Calculated properties

## Al$_{5}$Ge [Cmmm], neutral antisite Al on the Ge sublattice, 36-atom host supercell
HSE06 results
density of states within about 0.4 eV of the Fermi level: 0.359 states/eV per atom

## Nb$_{2}$CuZn$_{3}$ [P6$_{3}$/mmc], (10$\bar{1}$0) slab, 4.3 Å thin film
PBEsol results
calculated band gap: 0.0 eV

## LaPtAuAl$_{2}$, film, in (100) orientation,, ~9 Å thick, indexed on the ordered crystal's axes, outermost Al replaced by Mg
HSE06 results
density of states within about 0.2 eV of the Fermi level: 0.471 states/eV per atom

## CdZnSSe [P3m1]
HSE06 results
calculated widest gap near the Fermi level: 1.748 eV
calculated gap between filled and empty levels: 1.748 eV
experiment: Cd0.5Zn0.5S0.5Se0.5 (wurtzite, P63mc): band gap = 2.45 eV (film, 300 K, optical transmission)

## Zn$_{2}$InAl$_{2}$ [I4/mmm]
PBEsol results
energy of formation: 0.1 eV/atom

## LaAg$_{2}$CdIn [P4/mmm]
WC results
density of states within about 0.4 eV of the Fermi level: 0.721 states/eV per atom

## Bi$_{2}$Sb$_{2}$S$_{3}$Se$_{3}$, Sn atom occupying a Sb lattice site (6-fold site) in a sheet, site fraction 1/12
LDA results
remark: doubtful: it includes the strain energy of another functional's geometry
substitution energy: -0.1 eV

## La3ScO6 [R3]
r²SCAN-L results
remark: doubtful: the cell isn't fully relaxed
mean electron mass: 1.04 m_e

## CuC4N2H4Cl2, Cd substituting for Cu in a sheet, 1 in 4
PBEsol results
remark: doubtful: two programs disagree under PBEsol
net spin moment of the cell: 1 μB
largest spin moment on one atom: 0.537 μB

## Hf2ZrIrAu2Al3 [Amm2], Ti substituting for Zr, 1 in 4
PBEsol results
substitution energy: 0.6 eV

## ScMnGe [P-62m], (10-10) surface, 5.6 Å film
PBEsol results
density of states within about 0.2 eV of the Fermi level: 0.876 states/eV per atom
spin polarisation near the Fermi level: -17.18 %
largest spin moment on one atom: 3.004 μB

## Sr$_{2}$ZnNAs [P2$_{1}$/m], (010) slab, 4.0 Å thin film
MS-PBEl results
electron affinity: 1.8 eV

## Sc$_{3}$Ir$_{2}$Zn [P4/mmm], (110) slab, 4.5 Å thin film
r²SCAN+SOC results
remark: doubtful: it includes the strain energy of another functional's geometry
surface energy: 1.5 J/m2

## Ca$_{2}$Sc$_{2}$AlZn$_{7}$ [P2$_{1}$], middle impurity pair
PBEsol results
remark: doubtful: the average over energy may be far from the value at the Fermi level itself, and can even change the other way
density of states within about 0.4 eV of the Fermi level: 0.574 states/eV per atom

## Co$_{3}$Ni$_{5}$ [P2/m], neutral vacant Ni site (site 3 of 3), 32-atom host supercell, Ni-rich regime
PBEsol results
defect formation energy: 1.9 eV

## La$_{2}$FeGe$_{4}$ [Amm2], (010) slab, 8.7 Å thin film
MACE-MPA-0 (machine-learned potential) results
surface energy: 1.1 J/m2

## Ba$_{3}$Sr$_{3}$As$_{4}$P$_{2}$ [P$\bar{6}$2m], neutral antisite As on the P sublattice, supercell size: 36 atoms, reference: pure elements
r²SCAN+D4+SOC results
remark: doubtful: it includes the strain energy of another functional's geometry
defect formation energy: -0.1 eV

## TaFe$_{4}$In [F$\bar{4}$3m], neutral antisite Ta on the Fe sublattice, 24-atom host supercell
HSE06 results
net spin moment of the cell: 31.53 μB
largest spin moment on one atom: 2.679 μB

## ZrAgAl [P-6m2], (11-20) surface, 4.5 Å film
r2SCAN results
density of states within about 0.2 eV of the Fermi level: 1.287 states/eV per atom

## CaYPd$_{4}$Al$_{2}$ [P$\bar{6}$m2], (11$\bar{2}$0) slab, 10.8 Å thin film
HSE06 results
density of states within about 0.2 eV of the Fermi level: 0.437 states/eV per atom

## ordered BaIn$_{3.5}$Al$_{0.5}$ [P$\bar{4}$m2], neutral vacant In site (site 3 of 5), supercell size: 30 atoms, reference: pure elements
LDA results
remark: doubtful: it includes the strain energy of another functional's geometry
defect formation energy: 1.0 eV

## FeCoPd2 [I4/mmm], (100) surface, 5.6 Å film
PBEsol results
surface energy: 2.2 J/m2

## Co$_{2}$Ni$_{3}$Cu$_{2}$ [Cm]
r2SCAN results
net moment: 0.8 μB/atom

## IrAg2Zn8 [Immm]
PET-MAD-S 1.6 (machine-learned potential) results
bulk modulus: 106 GPa

## CaPdAgZn [R3m], (11$\bar{2}$0) slab, 6.6 Å thin film
PET-OMAD-S (machine-learned potential) results
surface energy: 1.0 J/m2

## Co$_{3}$Si [P6$_{3}$/mmc], Cu atom occupying a Co lattice site, site fraction 1/18
r2SCAN results
lattice constant a: 4.910 Å
lattice constant c: 3.920 Å
mean distance from the doped site to its 12 nearest neighbours: 2.454 Å
change in volume per atom: 0.683 %

## Cs$_{2}$PbSbH [P2$_{1}$/m], (010) slab, 9.3 Å thin film
PBEsol results
ionization energy: 2.7 eV

## FePt$_{2}$Ni [P4/mmm], Cd atom occupying a Ni lattice site, site fraction 1/8
PBEsol results
substitution energy: 0.5 eV

## HfMoN [P4/nmm]
HSE06 results
density of states within about 0.4 eV of the Fermi level: 0.300 states/eV per atom

## Hf$_{2}$V$_{3}$Fe [P6$_{3}$/mmc]
PET-OMat-S (machine-learned potential) results
remark: without LO-TO splitting
top optical phonon: 326 cm-1

## Cs$_{2}$PdH$_{2}$ [Pnnm], (001) slab, 13.6 Å thin film
PBEsol results
surface energy: 0.2 J/m2

## CaRhZn [Pnma]
PBEsol results
density of states within about 0.4 eV of the Fermi level: 0.431 states/eV per atom
shear modulus (Hill average): 29.80 GPa
Young's modulus (Hill average): 80.04 GPa
Poisson's ratio (Hill average): 0.343
longitudinal speed of sound in a polycrystal: 4.487 km/s
transverse speed of sound in a polycrystal: 2.195 km/s